DFT results

Pd8Cd7AuBi2 (space group C2) | MACE-MPA-0 (machine-learned potential) | V/N: 18.8 Å³/atom
FeCo3N4 (space group P-43m) | r²SCAN | V/N: 9.4 Å³/atom
Hf3PdNiCuAl3 (space group P-6) | r²SCAN | V/N: 16.3 Å³/atom
Sr3AlO (space group Pm-3m) | SevenNet-l3i5 (machine-learned potential) | V/N: 28.1 Å³/atom
AtBr2Cl (space group Cmc21) | PET-MAD-S 1.6+D3(BJ) (machine-learned potential) | V/N: 33.5 Å³/atom
CaCdZnNAs (space group P21/m) | r²SCAN (remark: doubtful: the cells may differ in a second way, such as a distortion that only some of them made, so their differences needn't come from the stated change) | V/N: 17.8 Å³/atom
Pb3GeSe4 (space group C2/m) | rVV10 | V/N: 31.0 Å³/atom
TaNb3W5 (space group Imm2) | PBEsol | V/N: 16.4 Å³/atom
CaTiN2 (space group Pmmn) | PET-OMAD-S (machine-learned potential) | V/N: 13.1 Å³/atom; vs experiment: volume 13.41 Å³/atom (293 K, diffraction)
Sr2CuPAs (space group Cmc21) | PBEsol | V/N: 25.5 Å³/atom
LaAu3 (space group P63/mmc) | HSEsol | V/N: 21.8 Å³/atom
CGe3 (space group Pmmn) | GFN1-xTB (tight binding) | V/N: 18.1 Å³/atom